Simulation summary

trigonal Ca2TeCl2 (P-3m1, trigonal)
functional: r2SCAN+D3(BJ)
shear modulus (Hill average): 18.50 GPa
Young's modulus (Hill average): 48.33 GPa
elastic constant C11: 65.64 GPa
elastic constant C12: 30.33 GPa
elastic constant C13: 36.03 GPa

cubic PbNiTi (F-43m, cubic), cell parameters taken from TiPtPb
functional: PET-OMat-S+D3(BJ) (machine-learned potential)
shear modulus (Hill average): 40.08 GPa
Young's modulus (Hill average): 98.22 GPa
elastic constant C11: 117.3 GPa
elastic constant C12: 30.74 GPa
elastic constant C44: 38.06 GPa
Poisson's ratio (Hill average): 0.225

wurtzite ZnPo
functional: PBEsol
shear modulus (Hill average): 17.58 GPa
Young's modulus (Hill average): 46.35 GPa
energy relative to the zinc blende structure: 9.08 meV/atom
Poisson's ratio (Hill average): 0.318
longitudinal speed of sound in a polycrystal: 2.995 km/s
transverse speed of sound in a polycrystal: 1.546 km/s

Laves phase Bi2K
functional: MACE-MPA-0 (machine-learned potential)
shear modulus (Hill average): 8.27 GPa
Young's modulus (Hill average): 22.41 GPa
elastic constant C11: 35.95 GPa
elastic constant C12: 20.68 GPa
elastic constant C44: 8.72 GPa
Poisson's ratio (Hill average): 0.355

cubic AlCuPtSc (F-43m, cubic)
functional: MACE-MPA-0 (machine-learned potential)
shear modulus (Hill average): 38.41 GPa
Young's modulus (Hill average): 104.6 GPa
elastic constant C11: 150.8 GPa
elastic constant C12: 112.7 GPa
elastic constant C44: 61.23 GPa
Poisson's ratio (Hill average): 0.361

LiSiNO (Pmmn)
functional: PBEsol
shear modulus (Hill average): 151.8 GPa
Young's modulus (Hill average): 352.6 GPa
Poisson's ratio (Hill average): 0.162
longitudinal speed of sound in a polycrystal: 10.26 km/s
transverse speed of sound in a polycrystal: 6.521 km/s

rhombohedral Al3CuNb2 (R-3m, rhombohedral)
functional: N12
shear modulus (Hill average): 149.5 GPa
Young's modulus (Hill average): 343.6 GPa
elastic constant C11: 354.8 GPa
elastic constant C12: 43.25 GPa
elastic constant C13: 75.10 GPa
elastic constant C33: 374.8 GPa

PbTiGe2O7 (C2)
functional: SevenNet-0 (machine-learned potential)
shear modulus (Hill average): 46.11 GPa
Young's modulus (Hill average): 120.5 GPa
Poisson's ratio (Hill average): 0.307
longitudinal speed of sound in a polycrystal: 5.354 km/s
transverse speed of sound in a polycrystal: 2.825 km/s
elastic Debye temperature: 396.0 K

rhombohedral InScY2O6 (R-3, rhombohedral)
functional: SevenNet-l3i5+D3(BJ) (machine-learned potential)
shear modulus (Hill average): 60.79 GPa
Young's modulus (Hill average): 156.8 GPa
elastic constant C11: 268.7 GPa
elastic constant C12: 121.2 GPa
elastic constant C13: 67.75 GPa
elastic constant C33: 143.5 GPa

C5H3I2N (Fmm2)
functional: LDA
shear modulus (Hill average): 6.07 GPa
Young's modulus (Hill average): 16.23 GPa
Poisson's ratio (Hill average): 0.337

hexagonal LiCaGe (P63/mmc, hexagonal)
functional: PET-OMat-S (machine-learned potential)
shear modulus (Hill average): 25.16 GPa
Young's modulus (Hill average): 60.67 GPa
elastic constant C11: 81.57 GPa
elastic constant C12: 17.33 GPa
elastic constant C13: 16.88 GPa
elastic constant C33: 51.06 GPa

rhombohedral As2S2Se (R-3m, rhombohedral), cell parameters taken from Sc2S2Se
functional: PET-OMat-S+D3(BJ) (machine-learned potential)
shear modulus (Hill average): 16.97 GPa
Young's modulus (Hill average): 42.39 GPa
elastic constant C11: 79.91 GPa
elastic constant C12: 33.24 GPa
elastic constant C13: 12.64 GPa
elastic constant C33: 25.77 GPa

tetragonal ordered NaCdAs0.5P0.5 (P-4m2, tetragonal)
functional: PET-OMAD-S (machine-learned potential)
shear modulus (Hill average): 25.77 GPa
Young's modulus (Hill average): 64.82 GPa
elastic constant C11: 78.83 GPa
elastic constant C12: 29.84 GPa
elastic constant C13: 25.24 GPa
elastic constant C33: 83.18 GPa

tetragonal Ni3Pt4Co (I4/mmm, tetragonal)
functional: EAM (force field)
shear modulus (Hill average): 58.71 GPa
Young's modulus (Hill average): 161.7 GPa
elastic constant C11: 279.4 GPa
elastic constant C12: 188.1 GPa
elastic constant C13: 198.8 GPa
elastic constant C33: 242.2 GPa

CuAsN2 (I-42d)
functional: PET-OMAD-S (machine-learned potential)
shear modulus (Hill average): 63.45 GPa
Young's modulus (Hill average): 168.3 GPa
elastic constant C11: 215.6 GPa
elastic constant C12: 149.7 GPa
elastic constant C13: 127.7 GPa
elastic constant C33: 213.1 GPa

tetragonal Sc2Ba2O5 (P4/mmm, tetragonal)
functional: MACE-MPA-0 (machine-learned potential)
shear modulus (Hill average): 43.75 GPa
Young's modulus (Hill average): 115.4 GPa
elastic constant C11: 154.9 GPa
elastic constant C12: 128.5 GPa
elastic constant C13: 59.97 GPa
elastic constant C33: 160.1 GPa

monoclinic Cu5NiPt4 (C2/m, monoclinic)
functional: SevenNet-l3i5 (machine-learned potential)
shear modulus (Hill average): 54.23 GPa
Young's modulus (Hill average): 147.3 GPa
Poisson's ratio (Hill average): 0.358
longitudinal speed of sound in a polycrystal: 4.123 km/s
transverse speed of sound in a polycrystal: 1.937 km/s
elastic Debye temperature: 274.1 K

monoclinic ordered NaAl0.5Ga0.5S2 (C2, monoclinic)
functional: PBEsol
shear modulus (Hill average): 18.91 GPa
Young's modulus (Hill average): 46.77 GPa
Poisson's ratio (Hill average): 0.237
longitudinal speed of sound in a polycrystal: 4.532 km/s
transverse speed of sound in a polycrystal: 2.661 km/s

monoclinic Hg2CdS3 (Cc, monoclinic)
functional: Stillinger-Weber (force field)
shear modulus (Hill average): 29.35 GPa
Young's modulus (Hill average): 76.67 GPa
Poisson's ratio (Hill average): 0.306
longitudinal speed of sound in a polycrystal: 3.947 km/s
transverse speed of sound in a polycrystal: 2.087 km/s
elastic Debye temperature: 237.4 K

tetragonal ZrBaS3
functional: PET-MAD-S 1.6 (machine-learned potential)
shear modulus (Hill average): 29.66 GPa
Young's modulus (Hill average): 78.76 GPa
elastic constant C11: 116.5 GPa
elastic constant C12: 50.22 GPa
elastic constant C13: 50.76 GPa
elastic constant C33: 154.6 GPa
lab value: ZrBaS3 (Pnma): Young's modulus = 84.2 GPa (single crystal, nanoindentation)

trigonal Al4Ga2As3Sb3 (P3m1, trigonal)
functional: r²SCAN
shear modulus (Hill average): 37.10 GPa
Young's modulus (Hill average): 92.79 GPa
elastic constant C11: 115.5 GPa
elastic constant C12: 36.03 GPa
elastic constant C13: 31.05 GPa

tetragonal AgNi4Pt5 (P4/mmm, tetragonal)
functional: EAM (force field)
shear modulus (Hill average): 53.51 GPa
Young's modulus (Hill average): 147.3 GPa
elastic constant C11: 296.9 GPa
elastic constant C12: 142.4 GPa
elastic constant C13: 176.7 GPa
elastic constant C33: 212.3 GPa

orthorhombic ordered InP0.25As0.25Sb0.5 (Amm2, orthorhombic), pressurized to 1 GPa
functional: PBEsol
shear modulus (Hill average): 22.92 GPa
Young's modulus (Hill average): 60.37 GPa
Poisson's ratio (Hill average): 0.317
longitudinal speed of sound in a polycrystal: 3.909 km/s
transverse speed of sound in a polycrystal: 2.024 km/s
elastic Debye temperature: 217.1 K

trigonal Cu3NiBa2Si2 (P3m1, trigonal)
functional: MACE-MPA-0 (machine-learned potential)
shear modulus (Hill average): 24.63 GPa
Young's modulus (Hill average): 63.96 GPa
elastic constant C11: 146.3 GPa
elastic constant C12: 51.73 GPa
elastic constant C13: 14.20 GPa
elastic constant C33: 69.46 GPa

hexagonal MnCuS2 (P63/mmc, hexagonal)
functional: MACE-MPA-0 (machine-learned potential)
shear modulus (Hill average): 31.38 GPa
Young's modulus (Hill average): 80.84 GPa
elastic constant C11: 80.82 GPa
elastic constant C12: 22.30 GPa
elastic constant C13: 49.89 GPa
elastic constant C33: 275.5 GPa

monoclinic MnGeCl4 (C2/m, monoclinic)
functional: LDA
shear modulus (Hill average): 13.24 GPa
Young's modulus (Hill average): 34.21 GPa
largest spin moment on one atom: 4.723 μB
Poisson's ratio (Hill average): 0.292

tetragonal MoCaO4 (I41/a, tetragonal), pressurized to 16 GPa
functional: r²SCAN
shear modulus (Hill average): 39.40 GPa
Young's modulus (Hill average): 109.0 GPa
elastic constant C11: 252.2 GPa
elastic constant C12: 145.8 GPa
elastic constant C13: 100.1 GPa
lab value: MoCaO4 (I41/a) at ambient pressure: Young's modulus = 103 GPa; MoCaO4 (powellite, I41/a) at ambient pressure: C11 = 144 GPa (single crystal, 298 K); MoCaO4 (tetragonal, I41/a) at ambient pressure: shear modulus = 40 GPa (single crystal, 298 K, Hill average of single-crystal constants, adiabatic, ultrasonic pulse), C12 = 66.4 GPa (single crystal, 298 K), C13 = 46.6 GPa (single crystal, 298 K)

Cd2AuZn3 (R-3m)
functional: PET-OMat-S (machine-learned potential)
shear modulus (Hill average): 19.30 GPa
Young's modulus (Hill average): 53.24 GPa
elastic constant C11: 81.91 GPa
elastic constant C12: 56.07 GPa
elastic constant C13: 71.13 GPa
elastic constant C33: 137.4 GPa

trigonal PbCaTeO6 (P312, trigonal), cell parameters taken from SrPbTeO6
functional: PBEsol
shear modulus (Hill average): 31.82 GPa
Young's modulus (Hill average): 81.59 GPa
elastic constant C11: 162.0 GPa
elastic constant C12: 80.98 GPa
elastic constant C13: 22.24 GPa

tetragonal Ni2FeTi (I4/mmm, tetragonal)
functional: PET-OMat-S (machine-learned potential)
shear modulus (Hill average): 70.56 GPa
Young's modulus (Hill average): 184.2 GPa
elastic constant C11: 199.8 GPa
elastic constant C12: 139.7 GPa
elastic constant C13: 124.2 GPa
elastic constant C33: 249.3 GPa

triclinic Co7PdPt4 (P-1, triclinic)
functional: EAM (force field)
shear modulus (Hill average): 57.82 GPa
Young's modulus (Hill average): 159.3 GPa
Poisson's ratio (Hill average): 0.377
longitudinal speed of sound in a polycrystal: 4.529 km/s
transverse speed of sound in a polycrystal: 2.012 km/s
elastic Debye temperature: 290.6 K

triclinic Sc2Si4O11 (P-1, triclinic)
functional: SevenNet-l3i5+D3(BJ) (machine-learned potential)
shear modulus (Hill average): 28.88 GPa
Young's modulus (Hill average): 75.02 GPa
Poisson's ratio (Hill average): 0.299